## rhombohedral TiBi2ScO6 in R3, No. 146
r2SCAN results
B_0: 123 GPa

## trigonal ordered Ga0.75Al0.25Se0.5S0.5 in P3m1, No. 156
rev-vdW-DF2 results
B_0: 32 GPa

## Lu2Pt2In in P4/mbm
SevenNet-0 (machine-learned potential) results
B_0: 107 GPa

## orthorhombic Zn3MnO4 in Pmmm, No. 47
PBEsol results
B_0: 181 GPa

## tetragonal MoTi4N5 in I4/mmm, No. 139, fixed HfTi4N5 cell
r2SCAN results
B_0: 258 GPa

## InVO4-III
PET-OMat-S (machine-learned potential) results
B_0: 76 GPa
observed: bulk modulus = 69 GPa (CrVO4-type)

## monoclinic V4Cu5O12 in C2/c, No. 15
MACE-MPA-0 (machine-learned potential) results
B_0: 136 GPa

## Sr2SeI2 in R-3m, on the lattice of Sr2TeI2
r2SCAN+D3(BJ) results
B_0: 8 GPa

## cubic AgMnF3 in Pm-3m, No. 221
PET-OMat-S (machine-learned potential) results
B_0: 71 GPa

## tetragonal Fe5GaSn2 in I4/mmm, No. 139
PBEsol results
B_0: 155 GPa

## trigonal TeBiCl in P3m1, No. 156
PBEsol+D3 results
remark: doubtful: it relaxed to a cell whose proportions differ from the given one's by over 8%
B_0: 36 GPa
observed: TeBiCl (hexagonal layered low-pressure phase, P63mc): bulk modulus = 29 GPa (high-pressure powder XRD)

## Ni3Co4Ga in P4/mmm
MACE-MPA-0 (machine-learned potential) results
B_0: 189 GPa

## monoclinic La4VP2Se in P2/m, No. 10
HSE06 results
remark: not the ground state
B_0: 60 GPa

## triclinic PdPt3Si4 in P-1, No. 2
PET-OMat-S (machine-learned potential) results
B_0: 168 GPa

## CdHg3Te4 in I-42m
PBEsol results
B_0: 42 GPa

## SmCuGe in Cmcm
PET-OMat-S (machine-learned potential) results
B_0: 83 GPa

## rhombohedral FePt3 in R-3m, No. 166
EAM (force field) results
B_0: 245 GPa

## rhombohedral BeZn4S5 in R3m, No. 160
PET-OMat-S (machine-learned potential) results
B_0: 73 GPa

## monoclinic SrMgAg2Au3 in C2, No. 5, fixed CaMgAg2Au3 cell
PBEsol results
B_0: 107 GPa

## HfTi3Sn2 in P3m1
PET-MAD-S 1.6 (machine-learned potential) results
B_0: 115 GPa

## tetragonal MgAg2TiSe4 in I-4, No. 82
PBEsol results
B_0: 55 GPa

## Co8NiAg in P3m1
SevenNet-0 (machine-learned potential) results
B_0: 191 GPa

## orthorhombic Re5Ga in Cmmm, No. 65
MACE-MPA-0 (machine-learned potential) results
B_0: 264 GPa

## rhombohedral BiOF in R-3m, No. 166, fixed HoOF cell
HSE06 results
B_0: 220 GPa

## HfTi2C4 in Immm
r2SCAN results
B_0: 258 GPa

## Hf2ZrPd4Ge2Si2 in Immm, on the lattice of Hf2ZrNi4Ge2Si2
PBEsol results
B_0: 306 GPa

## KTaO3 in Pm-3m
BLYP results
B_0: 177 GPa
observed: bulk modulus = 235 GPa (cubic perovskite, adiabatic)

## hexagonal KLaO2 in P63/mmc, No. 194, external pressure of 10 GPa
PBEsol+D3(BJ) results
B_0: 125 GPa

## triclinic C6H22Br4N2Sn in P-1, No. 2
rVV10 results
B_0: 14 GPa

## IrSeBr in Pmmn
rVV10 results
B_0: 41 GPa

## tetragonal Sc2Rh4Au2B in I4/mmm, No. 139
MACE-MPA-0 (machine-learned potential) results
B_0: 170 GPa

## tetragonal ScTiCu4Ga2 in P4/mmm, No. 123
MACE-MPA-0 (machine-learned potential) results
B_0: 102 GPa